rock-salt ScSe (space group Fm-3m), +2% biaxial strain in the (001) plane, other dimensions held / DFT (LDA) / density of states within about 0.2 eV of the Fermi level 0.615 states/eV per atom / mean Fermi velocity 6.445 10⁵ m/s / energy relative to the unstrained cell 11.73 meV/atom / mean in-plane stress, positive in tension 4.776 GPa
AlAsSeZn (space group R3m, No. 160) / hybrid DFT (HSE06) / calculated smallest direct gap 2.353 eV / hole mass (harmonic mean over directions) 0.273 m_e
BeHg$_{3}$S$_{4}$ (space group I$\bar{4}$2m, No. 121), biaxial ε$_{∥}$ = -0.5%, (001) plane / HISS / calculated band gap 1.9 eV
CaClMgSb (space group R$\bar{3}$m, No. 166) / PET-OMAD-S+D3(BJ) (machine-learned potential) / bulk modulus 46 GPa
CoFe$_{2}$Si (space group F$\bar{4}$3m, No. 216), lattice fixed to that of Fe$_{2}$CoGe / DFT-PBEsol (remark: without LO-TO splitting) / highest zone-center phonon frequency 305 cm-1
CuFSeSr (space group P4/nmm, No. 129), -1% axial strain in the [110] direction / GLLB-SC / calculated smallest direct gap 2.930 eV; vs observed: CuFSeSr (P4/nmm): optical gap 2.8 eV (at an unstated temperature, by optical transmission, on a film)
CoGeIrMn (space group F$\bar{4}$3m, No. 216), pressurized to 6 GPa / DFT-PBEsol / density of states within about 0.2 eV of the Fermi level 0.265 states/eV per atom / mean Fermi velocity 5.718 10⁵ m/s / spin polarisation near the Fermi level 95.52 % / largest spin moment on one atom 3.264 μB
Pd$_{3}$Pt (space group Pmm2, No. 25) / DFT (r2SCAN) / density 14.18 g/cm³ / mean distance to the nearest neighbour 2.729 Å / lattice constant a 2.746 Å / lattice constant b 4.632 Å / lattice constant c 4.737 Å / mean distance from the Pd site to its 12 nearest neighbours 2.773 Å
CHf$_{8}$N (space group Fm$\bar{3}$m, No. 225), lattice fixed to that of Ti$_{8}$CN / DFT (r2SCAN) / lowest optical phonon at the zone centre (negative if imaginary) 20.67 cm⁻¹
Ag$_{2}$Al$_{4}$CuIr (space group P3m1, No. 156), +0.8% axial strain in the [11$\bar{2}$0] direction / rev-vdW-DF2 / density of states within about 0.2 eV of the Fermi level 0.235 states/eV per atom
GeMn$_{2}$Rh (space group P4/mmm, No. 123) / DFT (r2SCAN) / density 8.361 g/cm³ / mean distance to the nearest neighbour 2.715 Å / lattice constant a 3.845 Å / lattice constant c 3.834 Å / mean distance from the Rh site to its 12 nearest neighbours 2.716 Å
CuIrSi$_{2}$Zn$_{4}$ (space group P$\bar{6}$m2, No. 187) / PET-OMAD-S (machine-learned potential) / volume 14 Å³/atom
AsCaLi (space group P$\bar{6}$m2, No. 187) / M11-L / mean electron effective mass 0.93 m_e
tetradymite (Bi$_{2}$STe$_{2}$) (space group R$\bar{3}$m, No. 166) / r2SCAN+rVV10 / lowest optical phonon at the zone centre (negative if imaginary) 36.26 cm⁻¹
C$_{2}$NTaTi$_{2}$ (space group P3m1, No. 156) / DFT (r2SCAN) / density 8.430 g/cm³ / mean distance to the nearest neighbour 2.152 Å / lattice constant a 3.087 Å / lattice constant c 7.512 Å / mean distance from the Ta site to its 6 nearest neighbours 2.185 Å
Al$_{2}$NiPt (space group P4/mmm, No. 123) / GAM / calculated band gap 0.0 eV
zinc silicon nitride (space group R3m, No. 160) / TASK / mean electron effective mass 0.28 m_e
Hf3TaO (space group Pm-3m), +3% uniaxial strain along [110] / DFT (r2SCAN) / volume 18 Å³/atom
HfPt2 (space group I4/mmm) / HISS / density of states within about 0.2 eV of the Fermi level 0.383 states/eV per atom / mean Fermi velocity 5.403 10⁵ m/s
Cu$_{2}$HfRh$_{4}$Zr$_{5}$ (space group I4mm, No. 107) / r2SCAN+rVV10 / density of states within about 0.4 eV of the Fermi level 0.781 states/eV per atom / energy of mixing from Hf3Rh2Cu and Zr3Rh2Cu in the P4/mmm structure 3.039 meV/atom
dimanganese nitride (space group P6$_{3}$/mmc, No. 194) / hybrid DFT (HSE06) / bulk modulus 318 GPa
BaBi$_{2}$O$_{4}$ (space group C2/m, No. 12) / CHGNet 0.3.0 (machine-learned potential) / volume 21 Å³/atom
zinc-blende cadmium(II) sulfide (space group F$\bar{4}$3m, No. 216), biaxial ε$_{∥}$ = +3%, (111) plane / DFT-PBEsol / energy relative to the unstrained cell 12.90 meV/atom / mean in-plane stress, positive in tension 2.909 GPa
F$_{4}$In$_{2}$Sn (space group I4/mmm, No. 139) / rVV10 / lattice constant a 4.106 Å / lattice constant c 15.91 Å / density 5.254 g/cm³ / mean distance to the nearest neighbour 2.487 Å